VWSi4 (Cmmm), on the lattice of TaWSi4
functional: PBEsol
mean NN distance: 2.618 Å
mean V-site bond distance (CN = 10): 2.638 Å

trigonal Ga$_{2}$InN$_{3}$ (P3m1, No. 156)
functional: LDA
directional harmonic mean hole mass ⟨1/m$_{h}$*⟩⁻¹: 0.276 m_0

cubic AlPb$_{3}$ (Pm-3m, No. 221)
functional: PBE
remark: doubtful
Debye temperature from elastic constants: 102.2 K

cubic Rb$_{2}$S, +0.75% uniaxial strain along [001]
functional: PBEsol
bulk elastic modulus: 18 GPa

fcc Au
functional: r2SCAN
Debye temperature from elastic constants: 129.3 K
expt.: Debye temperature 165 K (fcc, 0 K, calorimetric)

D022 TiAl$_{3}$
functional: PBEsol
Debye temperature from elastic constants: 679.8 K
expt.: Debye temperature 681 K (single crystal, 295 K, from elastic constants, ultrasonic velocities)

ε-HfH2 (I4/mmm), +1.6% biaxial strain in the (001) plane
functional: r2SCAN
calculated VBM–CBM gap: 0.00 eV

rhombohedral AlBN$_{2}$ (R3m, No. 160), +1.5% biaxial strain in the (0001) plane
functional: LDA
volume: 8.2 Å^3/atom